{"formula": "ordered MgCu2Si0.5Ge0.5S3Se", "sg": "Cm", "xc": "SevenNet-0 (machine-learned potential)", "shear modulus (Hill average) [GPa]": 20.50, "Young's modulus (Hill average) [GPa]": 55.78, "highest zone-centre vibration of the computed cell [cm⁻¹]": 445.4, "energy of mixing from MgCu2SiS3Se and MgCu2GeS3Se in the Cm structure [meV/atom]": 0.857, "Poisson's ratio (Hill average)": 0.361, "longitudinal speed of sound in a polycrystal [km/s]": 4.920}
{"formula": "intermetallic CoSn", "sg": "P63/mmc", "case": "(10-10) surface plane, 13.3 Å thick film", "xc": "r2SCAN meta-GGA", "surface energy [J/m2]": 1.37}
{"formula": "intermetallic RhZn2Ga", "sg": "P63/mmc", "case": "(0001) surface plane, 11.9 Å thick film", "xc": "GAM", "calculated band gap [eV]": 0.00}
{"formula": "zirconium iron silicide (Zr3Fe2Si3)", "sg": "Cmcm", "xc": "r2SCAN meta-GGA", "lattice constant a [Å]": 3.844, "lattice constant b [Å]": 10.01, "lattice constant c [Å]": 12.95}
{"formula": "scandium platinum phosphide (ScPt5P)", "sg": "P4/mmm", "xc": "HSE06 hybrid DFT", "density of states within about 0.4 eV of the Fermi level [states/eV per atom]": 0.148}
{"formula": "Ba2BiTaO6", "sg": "R-3", "case": "Y substituting for Ta, 1 in 4", "xc": "HSE06 hybrid DFT", "calculated widest gap near the Fermi level [eV]": 2.192, "calculated gap between filled and empty levels [eV]": 0.000, "largest spin moment on one atom [μB]": 0.179, "measured": "Ba2BiTaO6 (R-3): band gap 3.2 eV (film, 40 nm, optical absorption)"}
{"formula": "palladium telluride (Pd5Te2)", "sg": "C2/m", "case": "(100) surface plane, 12.4 Å thick film", "xc": "SG4", "remark": "doubtful: the cells may differ in a second way, such as a distortion that only some of them made, so their differences needn't come from the stated change", "work function [eV]": 4.69}
{"formula": "layered perovskite Sr2RuO4", "case": "(100) surface plane, 9.6 Å thick film", "xc": "HISS+SOC", "remark": "doubtful: it includes the strain energy of another functional's geometry", "surface energy [J/m2]": 1.18}
{"formula": "intermetallic BaPd4Bi2", "sg": "P42/mnm", "case": "neutral bismuth vacancy, 28-atom supercell, elemental reference states", "xc": "r²SCAN+SOC", "remark": "doubtful: it includes the strain energy of another functional's geometry", "formation energy [eV]": 1.26}
{"formula": "Mg3LuSc2N3O3", "sg": "C2/m", "xc": "r2SCAN meta-GGA", "volume [Å³/atom]": 11.0}
{"formula": "HfZr3CN3", "sg": "P4mm", "case": "(110) surface, 9.1 Å film", "xc": "r2SCAN meta-GGA", "work function [eV]": 2.28}
{"formula": "LaY5C3Se3", "sg": "Cm", "xc": "HSEsol", "remark": "doubtful: it includes the strain energy of another functional's geometry", "energy of mixing from Y2CSe and La2CSe in the R-3m structure [meV/atom]": 18.99}
{"formula": "Sc8Se3S4", "sg": "C2/m", "case": "neutral interstitial selenium, simulation box of 30 atoms", "xc": "r2SCAN meta-GGA", "largest shift of a host atom [Å]": 0.040}
{"formula": "intermetallic Ni2AuZn", "sg": "I4/mmm", "xc": "PBEsol+DMFT", "largest lasting moment of a d shell in the paramagnet [μB]": 0.183, "largest instantaneous moment of a d shell [μB]": 0.966, "mass enhancement of the quasiparticles": 1.806}
{"formula": "La2PbI2", "sg": "P-3m1", "case": "sheet, 1 layer", "xc": "r²SCAN+D3(BJ)", "mean electron effective mass [m_e]": 0.30}
{"formula": "zirconium tungsten molybdenum sulfide (ZrWMoS6)", "case": "two-dimensional crystal", "xc": "r²SCAN+SOC", "ionization energy [eV]": 6.30}
{"formula": "CdMn2Br6", "case": "neutral Mn vacancy in a sheet, 36-atom cell", "xc": "GGA-PBEsol", "net spin moment of the cell [μB]": 33, "largest spin moment on one atom [μB]": 4.473}
{"formula": "WO3", "sg": "Pm-3m", "case": "Te substituting for W, 1 in 8", "xc": "r2SCAN meta-GGA", "lattice constant a [Å]": 3.800, "mean distance from the doped site to its 6 nearest neighbours [Å]": 1.896, "change in volume per atom [%]": -0.578}
{"formula": "LaSF", "sg": "Pnma", "xc": "GGA-PBEsol", "lattice constant a [Å]": 6.826, "lattice constant b [Å]": 4.176, "lattice constant c [Å]": 9.206}
{"formula": "ordered K2Mg0.5Cd0.5Sn", "sg": "P-6m2", "xc": "r2SCAN meta-GGA", "formation energy [eV/atom]": -0.24}
{"formula": "Zn3Si2GeP6", "sg": "C2", "xc": "r2SCAN meta-GGA", "transverse speed of sound in a polycrystal [km/s]": 3.951, "elastic Debye temperature [K]": 487.2}
{"formula": "Si2Te3", "case": "sheet", "xc": "r2SCAN meta-GGA", "remark": "doubtful", "work function [eV]": 4.79}
{"formula": "lithium scandium thallium fluoride (LiScTl2F6)", "sg": "Fm-3m", "case": "neutral interstitial thallium, 40-atom supercell, elemental reference states", "xc": "DFT-LDA", "remark": "doubtful: it includes the strain energy of another functional's geometry", "formation energy [eV]": 3.52}
{"formula": "GaPSe3Te", "sg": "P1", "case": "silicon substituting for gallium, sublattice concentration 1/6", "xc": "r2SCAN meta-GGA", "substitution energy [eV]": 1.56}
{"formula": "Na2SeS", "sg": "P63mc", "xc": "HSE06 hybrid DFT", "mean electron effective mass [m_e]": 0.43}
{"formula": "TiMoSi3C5", "sg": "P3m1", "case": "Nb substituting for Ti, 1 in 4", "xc": "r2SCAN meta-GGA", "density of states within about 0.4 eV of the Fermi level [states/eV per atom]": 0.346}
{"formula": "calcium chromium oxide (CaCr2O6)", "sg": "C2/m", "xc": "r2SCAN meta-GGA", "formation energy [eV/atom]": -2.24}
{"formula": "intermetallic Sr2Ni3Pd3Sn", "sg": "P1", "xc": "PET-OMat-S (machine-learned potential)", "formation energy [eV/atom]": -0.30}
{"formula": "zirconium iridium phosphide (Zr2IrP)", "sg": "P21/m", "case": "(010) surface plane, 3.8 Å thick film", "xc": "DFT-LDA", "remark": "doubtful: it includes the strain energy of another functional's geometry", "surface energy [J/m2]": 2.30}
{"formula": "Sr2AlGeAs", "sg": "P21/m", "xc": "PET-OMat-S (machine-learned potential)", "formation energy [eV/atom]": -0.69}
{"formula": "Pb2UCoO6", "sg": "Fm-3m", "xc": "HSE06 hybrid DFT", "remark": "doubtful: it includes the strain energy of another functional's geometry", "formation energy [eV/atom]": -1.82}
{"formula": "IrPS3Se", "sg": "C2/m", "xc": "MACE-MPA-0+D3(BJ) (machine-learned potential)", "remark": "without LO-TO splitting", "highest zone-center phonon frequency [cm-1]": 491}